G0W0@r2SCAN, before the exciton gives ordered K0.5Li0.5Br (space group Fd-3m, #227) a calculated fundamental gap from G0W0 without electron–hole interaction of 7.30 eV.

DFT (PBEsol) gives LaMgCu (space group P-62m, #189) a smallest principal value of the phonon-limited resistivity tensor at 300 K of 59.92 μΩ-cm, an electrical resistivity anisotropy ratio (max/min) of 1.73, a Ziman resistivity ρe-ph at T = 77 K of 17.77 μΩ-cm, a phonon-limited (1/ρ)(dρ/dT) at T = 300 K of 0.34 % per K, a Drude relaxation time at 300 K of 5.7 fs and a PBEsol plasma energy of 3.21 eV.

DFT (r2SCAN) predicts that Li2SiB2O6 (space group Fdd2, #43) has a volume of 8.6 Å3/atom.

In experiments on ZnCN2 (I-42d), the volume is 13.16 Å³/atom (293 K, diffraction). DFT (r2SCAN) gives zinc cyanamide (space group P42/mmc, #131) a volume of 12.9 Å3/atom.